First-principles data

Nb₂ZrB₄ [No. 71]
functional: r2SCAN
modulus of rigidity (G): 218 GPa
E: 512 GPa

NbSmSi [No. 129]
functional: r2SCAN
remark: 4f moments left out
maximum local magnetic moment: 0.22 Bohr magnetons
saturation magnetic polarisation J_s: 0.12 T
abs((N_↑ − N_↓)/(N_↑ + N_↓)) at E_F: 24 %
energy by which FM order is favored over the best competing order: 8 meV per magnetic atom

InAl2P3 [Cc], (010) surface
functional: HSE06, as a correction to r²SCAN+rVV10
HSE06 ionization potential: 5.97 eV
depth of the HSE06 conduction band edge below the vacuum level at the most stable surface: 3.71 eV

hexagonal diplatinum silicide
functional: r2SCAN
modulus of rigidity (G): 33 GPa
E: 95 GPa

Ni₉Mg₂Ca [No. 166]
functional: r2SCAN
maximum local magnetic moment: 0.55 Bohr magnetons
saturation magnetic polarisation J_s: 0.29 T
abs((N_↑ − N_↓)/(N_↑ + N_↓)) at E_F: 49 %
energy by which FM order is favored over the best competing order: 18 meV per magnetic atom

SrAl4 [I4/mmm], (110) surface
functional: r²SCAN+rVV10
work function Φ: 3.76 eV
experimental value: SrAl4 (body-centred tetragonal, I4/mmm): work function = 3.05 eV (film, (001) face, UPS secondary electron cutoff)

Mo₃Ba₄O₁₀ [No. 4]
functional: r2SCAN
volume per atom: 15.3 Å^3/atom

GaZnAsS [No. 160], (11-20) face, against: ZnS
functional: r²SCAN+rVV10
semilocal ionization energy: 5.30 eV
χ (semilocal DFT): 3.75 eV

YZnPO [R-3m], (0001) surface
functional: r2SCAN
valence band maximum below the vacuum level: 4.39 eV

V₂MgCuO₇ [No. 9]
functional: r2SCAN
formation energy per atom: -2.33 eV atom⁻¹

Fe₄DyBaO₇ [No. 1], Mgᵢ center
functional: r²SCAN+U
remark: with the framework broken
E_b of one added Mg atom: 0.36 eV

bismuth oxyselenide (Bi₂O₂Se) [No. 139]
functional: r2SCAN
electron DOS mass: 0.21 m₀
m*_DOS,h: 3.67 m₀
smallest splitting between the lowest and next conduction bands near the conduction band minimum: 3.59 eV
effective electron mass m_n* in the direction of lowest mass: 0.15 m₀
electron effective mass in the heaviest direction: 0.42 m₀
absolute CBM offset between spin channels: 0.00 eV
experimental value: electron mass = 0.13 m_e (in the basal plane, Shubnikov-de Haas oscillations)

2H-silicon carbide [No. 186], Auᵢ center
functional: the study of a defect (r²SCAN, against HSE06's band edges)
defect formation energy at mid-gap under the most favorable growth conditions: 10.36 eV
interstitial formation energy at mid-gap (elemental reference): 10.36 eV

CoCu3Al6 [P3m1], (11-20) surface
functional: RPBE
remark: on (11−20), next to Co and Cu
dissociative chemisorption energy of H₂ with fragments on neighbouring sites at the RPBE level: -0.62 eV

BeZnSi₂N₄ [No. 82], start: r²SCAN
functional: GW (G0W0 from r²SCAN)
computed electronic band gap: 5.47 eV

HgZn2Se3 [Cc]
functional: r2SCAN
density: 6.35 g cm⁻³
energy relative to the most stable decomposition products: 11 meV per atom
cohesive energy per atom: 2.48 eV atom⁻¹

Cs₂TeSe₂ [No. 36]
functional: r²SCAN+rVV10
modulus of rigidity (G): 10 GPa
E: 24 GPa

Ga₅CuO₈ [No. 216], Coᵢ center
functional: r2SCAN
remark: with the framework broken
E_b of one added Co atom: -3.23 eV

Nb₂Cu₃O₈ [No. 2]
functional: PBEsol
density: 5.64 g cm⁻³
energy relative to the most stable decomposition products: 65 meV per atom

C6Te2F12 [P21/c], (012) surface
functional: r²SCAN+rVV10
γ_surf: 0.12 J m-2

Fe₃Mn₂Ge [No. 194]
functional: r2SCAN
formation energy per atom: -0.02 eV atom⁻¹

Sc16GaGe7Se32 [P-43m]
functional: PBEsol
volume per atom: 24.8 Å^3/atom

2H-YCuO2 [P63/mmc]
functional: an optimally tuned hybrid with spin-orbit coupling
computed electronic band gap: 4.61 eV
experimental value: YCuO2 (phase not stated): optical gap = 3.5 eV

Sr5GeSb2 [Pnma]
functional: r²SCAN+rVV10
formation energy per atom: -1.06 eV atom⁻¹